RPBE predicts that cubic tantalum tungsten carbide TaWC2 (space group Fd-3m, cubic) (remark: doubtful) has a near-Fermi-level density of states (DOS, window half-width ≈ 0.4 eV) of 0.400 states/eV per atom.

HSE06@PBE predicts that hexagonal indium gallium aluminum sulfide In2GaAlS6 (space group P-6m2, hexagonal) has a calculated VBM–CBM gap of 1.28 eV.

DFT-PBE predicts that monoclinic rubidium potassium lanthanum sulfide RbKLa2S4 (space group C2/m, monoclinic) has an orientationally averaged effective hole mass (harmonic average) of 0.818 m_e.

rev-vdW-DF2 predicts that trigonal PbBrI (space group P3m1, trigonal) (biaxially strained by +0.8% in the (0001) plane) has an average volume per atom of 39.0 Å³/atom.

hybrid DFT (HSE06) predicts that a freestanding sheet of Bi2Te2S (+1.2% uniaxial strain along the shortest lattice vector) has a calculated smallest direct gap of 1.699 eV.

PBEsol+D3(BJ)+U gives trigonal CdZnSSe (space group P3m1, trigonal) (biaxially strained by -0.75% in the (0001) plane) a calculated VBM–CBM gap of 0.72 eV. As measured, Cd0.5Zn0.5S0.5Se0.5 (wurtzite, P63mc) has a band gap of 2.45 eV (film, 300 K, optical transmission).

PBEsol0 predicts that zinc-blende gallium arsenide has a calculated VBM–CBM gap of 1.73 eV. Experimentally, it has a band gap of 1.42 eV (zincblende, 298 K).

hybrid DFT (HSE06) predicts that monoclinic In4Ga4P5As3 (space group Cm, monoclinic) (uniaxially strained by +1.6% along [010], zero transverse strain) has a calculated smallest direct gap of 0.946 eV.

DFT (LDA) predicts that hexagonal tungsten vanadium sulfide WVS4 (space group P-6m2, hexagonal) (biaxially strained by +3% in the (10-10) plane) has a net magnetic moment μ of 0.03 μB/atom.

revPBE gives monoclinic ZrHfSiGe (space group Pm, monoclinic) a near-Fermi-level density of states (DOS, window half-width ≈ 0.2 eV) of 0.215 states/eV per atom.

DFT-PBE gives tetragonal AgIn3 intermetallic (space group P4/mmm, tetragonal) a lattice parameter a of 3.314 Å, a lattice constant c of 8.842 Å, a mass density of 7.736 g/cm3 and a mean nearest-neighbour (NN) spacing of 3.115 Å.

DFT-PBEsol predicts that a freestanding sheet of lead(II) oxide (PbO) has a calculated VBM–CBM gap of 2.55 eV.

vdW-DF-C09 gives layered perovskite distrontium ruthenate (space group I4/mmm, tetragonal) (biaxially strained by +1.6% in the (001) plane) a net magnetic moment μ of 0.00 μB/atom.

DFT-PBEsol gives hexagonal dicobalt silicide (Co2Si) (space group P63/mmc, hexagonal) (at p = 16 GPa) an average volume per atom of 9.7 Å³/atom. Measurements on Co2Si (Pnma) at ambient pressure find a volume of 10.89 Å³/atom (diffraction).

HSE06@PBE predicts that trigonal Bi5SbTe6 (space group P3m1, trigonal) (remark: doubtful: the gap is so narrow that the bands may be crossed or inverted) has a calculated VBM–CBM gap of 0.08 eV.

DFT (r2SCAN) gives cubic cobalt orthogermanate (Co2GeO4) (space group Fd-3m, cubic) a near-Fermi-level density of states (DOS, window half-width ≈ 0.4 eV) of 0.524 states/eV per atom, a spin polarization near the Fermi level of -100 % and a largest atomic spin magnetic moment of 2.666 μ_B. In experiments on it, the ordered moment is 3.2 μB (cubic, for Co, 4.2 K).

PBE+D3(BJ) gives monoclinic Al6AsP2Sb3 (space group Cm, monoclinic) (uniaxially strained by +1.6% along [001], zero transverse strain) (remark: doubtful: it includes the strain energy of another functional's geometry) a strain energy of 7.344 meV/atom.

PET-OMat-S (machine-learned potential) predicts that orthorhombic FeMnPtNi intermetallic (space group Pmmm, orthorhombic) (remark: not the ground state) has an average volume per atom of 12.9 Å³/atom.

SevenNet-l3i5 (machine-learned potential) predicts that rhombohedral lanthanum ruthenium aluminum oxide La2RuAlO6 (space group R-3, rhombohedral) has an average volume per atom of 12.0 Å³/atom.

r2SCAN+rVV10 gives cubic barium tin titanium oxide Ba2SnTiO6 (space group Fm-3m, cubic) an average volume per atom of 13.3 Å³/atom.

SevenNet-l3i5+D3(BJ) (machine-learned potential) predicts that calcite-type sodium nitrate (biaxially strained by +1.5% in the (0001) plane) has a strain energy of 1.081 meV/atom and a mean in-plane stress σ_∥ (positive = tensile) of 0.921 GPa.

DFT-PBE gives zinc-blende AlAs (space group F-43m) (remark: without LO-TO splitting) a maximum zone-center phonon frequency (no LO-TO splitting) of 346 1/cm. As measured, it has a highest zone-centre phonon of 363 cm⁻¹ (zinc blende, Raman).

BLYP gives tetragonal potassium lanthanum titanium oxide KLaTi2O6 (space group P4/mmm, tetragonal) (P4/mmm chemical order, 67% hetero-pairs) an average volume per atom of 12.6 Å³/atom.

DFT-PBE predicts that orthorhombic barium titanium platinum oxide Ba4Ti2PtO10 (space group Cmce, orthorhombic) (remark: doubtful) has an average electron effective mass of 1.54 m_e.

DFT-PBEsol gives trigonal strontium aluminum silicide SrAl2Si2 (space group P-3m1, trigonal) (+1% strain applied along the [0001] axis) an average transverse strain of -0.173 %.

DFT-PBEsol predicts that trigonal tin dioxide (SnO2) (space group P3121, trigonal) has an enthalpy of formation of -1.38 eV/atom. As measured, SnO2 (P42/mnm) has a formation enthalpy of -577.6 kJ/mol, or -1.995 eV/atom (298 K).

DFT-PBE predicts that tetragonal platinum(II) sulfide (PtS) (space group P42/mmc, tetragonal) (+1.5% (001) biaxial strain, out-of-plane dimension fixed) has a lowest zone-centre optic mode frequency (negative when imaginary) of 101.8 1/cm.

MACE-MPA-0+D3(BJ) (machine-learned potential) predicts that monoclinic SnSSe (space group P2/m, monoclinic) (+2% strain applied along the [001] axis) has a lowest zone-centre optic mode frequency (negative when imaginary) of 63.62 1/cm.

DFT (r2SCAN) predicts that In5PAs4 (space group Cm) (-4.5% biaxial strain in the (001) plane, other dimensions held) has a mean nearest-neighbour (NN) spacing of 2.530 Å, a shortest center-to-vertex distance in the As coordination polyhedron of 2.555 Å and a d_max from As to its first coordination shell of 2.578 Å.

DFT (r2SCAN) predicts that cubic Pt3Sb2Se2 (space group I213, cubic) has a near-Fermi-level density of states (DOS, window half-width ≈ 0.4 eV) of 0.283 states/eV per atom.

DFT-PBE gives BaSrZrTiO6 (space group Pmmm) an enthalpy of formation of -3.21 eV/atom.

DFT-PBE predicts that monoclinic ruthenium palladium nickel silicide Ru6PdNiSi4 (space group Pm, monoclinic) has an enthalpy of formation of -0.40 eV/atom.